First-principles data

At the DFT-PBE level, ordered K1.5Rb0.5NiO2 (Amm2) shows a volume of 21.5 Å³/atom.
At the PBEsol+D3 level, SnGeSi2O8 (P1) shows a volume of 15.2 Å³/atom.
At the DFT-PBE level, GaInO3 (R3c) shows a volume of 11.7 Å³/atom. In the lab, GaInO3 (P63/mmc) shows a volume of 11.42 Å³/atom (diffraction).
At the DFT-PBE level, InP (P4/nmm) shows a volume of 23.1 Å³/atom. As measured, InP (F-43m) has a volume of 25.41 Å³/atom (diffraction).
At the DFT-PBEsol level, Nb2Ta2TiN5 (C2/m) shows a volume of 10.3 Å³/atom.
According to MACE-MPA-0 (machine-learned potential), ordered GaP0.5As0.5 (P3m1) has a volume of 22.3 Å³/atom.
According to SevenNet-l3i5 (machine-learned potential), ordered ScIn0.5Ga0.5Si2O7 (C2) has a volume of 11.7 Å³/atom.
According to DFT-PBEsol, BaCaHf2O6 (I-42m) has a volume of 13.6 Å³/atom.
At the PET-MAD-S 1.6 (machine-learned potential) level, W3ZrHf2N6 (P3) shows a volume of 11.6 Å³/atom.
According to DFT-PBE, tetragonal HfO2 has a volume of 11.1 Å³/atom. Measurements on HfO2 (P21/c) find a volume of 11.53 Å³/atom (diffraction).
According to PET-OMat-S (machine-learned potential), Ni3S2 (R32) has a volume of 13.4 Å³/atom. When it is measured, the volume is 13.50 Å³/atom (diffraction).
At the PET-MAD-S 1.6 (machine-learned potential) level, face-centered cubic Ag shows a volume of 17.5 Å³/atom. Experimentally, it has a volume of 17.05 Å³/atom (293 K, diffraction).